DFT results

Task: estimate the r2SCAN meta-GGA result for BaAlSiF [P4/nmm].
Answer: volume per atom 21.8 Å3/atom

Q: What does DFT (PBEsol) give for a (001) slab of HfTi5In6 [Immm] (film thickness 19.0 Å)?
A: The work function is 4.15 eV.

Q: What does r2SCAN+D3(BJ)-ATM give for the point defect Cd_Mg in MgTiGa2 [P4/mmm] (substitution level 1/8) (remark: doubtful: it includes the strain energy of another functional's geometry)?
A: The energy of substitution is 0.46 eV.

Q: What does DFT (PBEsol) give for Rh4Ni3Ge [I4/mmm] (remark: doubtful)?
A: The net magnetization is 0.18 μB per atom.

Task: estimate the TM result for spinel Mg2GeO4.
Answer: calculated largest energy gap near the Fermi level 3.537 eV and calculated electronic gap between occupied and empty levels 3.537 eV
Experimentally, Mg2GeO4 (spinel, Fd-3m) has an optical gap of 5.1 eV (film, spectroscopic ellipsometry).

Task: estimate the r2SCANh+SOC result for the point defect Rh_Co in LaCoC2 [P41] (12.5% Rh doping) (remark: doubtful).
Answer: calculated largest energy gap near the Fermi level 0.390 eV and calculated electronic gap between occupied and empty levels 0.390 eV

Task: estimate the r2SCAN meta-GGA result for a (110) slab of Mg2YNi [Cmcm] (film thickness 11.1 Å).
Answer: density of electronic states g(E) within roughly 0.2 eV on either side of the Fermi level 0.706 states/eV per atom

Task: estimate the DFT (PBEsol) result for a (110) slab of half-Heusler LuPtSb [F-43m] (film thickness 11.4 Å).
Answer: work function 3.87 eV

Task: estimate the DFT-LDA result for La2Nb2O5S2 [I4/mmm].
Answer: density of electronic states g(E) within roughly 0.4 eV on either side of the Fermi level 0.363 states/eV per atom

Q: What does HSE06 hybrid DFT give for a (010) slab of Fe5Si [Cmmm] (film thickness 17.7 Å) (remark: doubtful: it includes the strain energy of another functional's geometry)?
A: The E_surf is 2.57 J/m².

Task: estimate the r2SCAN meta-GGA result for Mo4AlSi3Ge4 [Imm2].
Answer: E_form -0.25 eV/atom

Task: estimate the HSE06 hybrid DFT result for Rb2NaMnF6 [I4/mmm].
Answer: cell parameter a 5.935 angstrom, unit-cell parameter c 8.791 angstrom, mass density 3.891 g/cm^3, nearest-neighbor distance averaged over all atoms 2.177 angstrom and separation of the closest pair of atoms 1.864 angstrom
Experiment gives Rb2NaMnF6 (I4/mmm) a = 5.915, c = 8.66 Å (diffraction).

Q: What does DFT-LDA give for a (100) slab of HfCuSi2 [P4/nmm] (film thickness 5.5 Å)?
A: The calculated band gap is 0.00 eV.

Task: estimate the B1WC result for a neutral Zn vacancy (site 2 of 5) in Cd5Zn5S8Se2 [Cm] (40-atom cell) (remark: doubtful: the moment doesn't fit the electron count, so bands are partly filled on this k-mesh).
Answer: calculated electronic gap between occupied and empty levels 0.000 eV, total magnetization of the cell 0.994 Bohr magnetons and largest atomic spin magnetic moment 0.253 Bohr magnetons

Task: estimate the HSE06 hybrid DFT result for the point defect In_Ga (4-fold site) in ordered CaIr2Ga1.5Al0.5 [P-4m2] (substitution level 1/12).
Answer: density of electronic states g(E) within roughly 0.4 eV on either side of the Fermi level 0.305 states/eV per atom

Task: estimate the r2SCAN+SOC result for TaNbN [P-3m1].
Answer: density of electronic states g(E) within roughly 0.4 eV on either side of the Fermi level 0.428 states/eV per atom

Q: What does BEEF-vdW give for the neutral point defect Ni_P in Ba2NiP [R3m] (28-atom host supercell)?
A: The density of electronic states g(E) within roughly 0.4 eV on either side of the Fermi level is 0.683 states/eV per atom.

Task: estimate the r2SCAN+rVV10 result for Ti substituting for Ag in AgGaTe2 [I-42d] (1 in 8) (remark: doubtful: the moment doesn't fit the electron count, so bands are partly filled on this k-mesh).
Answer: total magnetization of the cell 2.778 Bohr magnetons and largest atomic spin magnetic moment 1.660 Bohr magnetons

Q: What does HSE06 hybrid DFT give for the neutral point defect V_Cu (site 5 of 5) in SrMgCu10 [Pmmm] (24-atom host supercell)?
A: The density of electronic states g(E) within roughly 0.4 eV on either side of the Fermi level is 0.264 states/eV per atom.

Task: estimate the mTASK result for a (10-11) slab of Be2Zr [P6/mmm] (film thickness 9.2 Å) (remark: doubtful: the cells may differ in a second way, such as a distortion that only some of them made, so their differences needn't come from the stated change).
Answer: work function 2.94 eV

Q: What does DFT (PBEsol) give for the point defect Au_Pd (site 2 of 3) in YSc4Pd5 [P4/mmm] (substitution level 1/20)?
A: The energy of substitution is 0.06 eV.

Task: estimate the rMS-RPBEl result for Ti3Fe2Ga [P4/mmm] (remark: doubtful: it includes the strain energy of another functional's geometry).
Answer: E_form -0.40 eV/atom

Task: estimate the HSE06 hybrid DFT result for the neutral point defect V_F in Na2IrF6 [P-31m] (27-atom host supercell) (remark: doubtful).
Answer: calculated largest energy gap near the Fermi level 1.550 eV

Task: estimate the LAK result for SrCaRu2Ge2 [P4mm].
Answer: density of electronic states g(E) within roughly 0.4 eV on either side of the Fermi level 0.383 states/eV per atom

Q: What does r2SCAN meta-GGA give for the point defect Hf_Ta (site 2 of 2) in ordered Zr0.5Ti0.5TaSi4 [Pmm2] (substitution level 1/8)?
A: The energy of substitution is -0.86 eV.

Task: estimate the r2SCAN meta-GGA result for a (001) slab of SrGeSe3 [C2/m] (film thickness 14.1 Å).
Answer: nearest-neighbor distance averaged over all atoms 2.496 angstrom, distance between the top and bottom atomic planes of the slab 12.28 angstrom and separation of the closest pair of atoms 2.288 angstrom

Q: What does r2SCAN meta-GGA give for the neutral point defect Mg_i in Mg2Zr4CN [P-3m1] (32-atom host supercell)?
A: The maximum atomic displacement in the host lattice is 0.928 angstrom.

Q: What does HSE06 hybrid DFT give for the point defect Sb_P in GaPO2S2 [P1] (substitution level 1/6)?
A: The energy of substitution is 2.80 eV.

Q: What does DFT (PBEsol) give for the (001) surface of TaTi2O6 [P42/mnm] (17.9 Å film)?
A: The E_surf is 1.19 J/m².

Q: What does PET-OMat-S (machine-learned potential) give for Sb substituting for Mo in D019 MoCo3 [P63/mmc] (1 in 6)?
A: The energy of substitution is 0.72 eV.

Task: estimate the optPBE-vdW result for CsTcCl6 [R-3m] (remark: doubtful: the average over energy may be far from the value at the Fermi level itself, and can even change the other way).
Answer: density of electronic states g(E) within roughly 0.4 eV on either side of the Fermi level 0.909 states/eV per atom

Q: What does HSE06+D3 give for a sheet of Re2STe3 [P-1] (2 layers)?
A: The nearest-neighbor distance averaged over all atoms is 2.492 angstrom, the thickness excluding van der Waals radii is 10.38 angstrom and the mean spacing of neighbouring layers is 6.729 angstrom.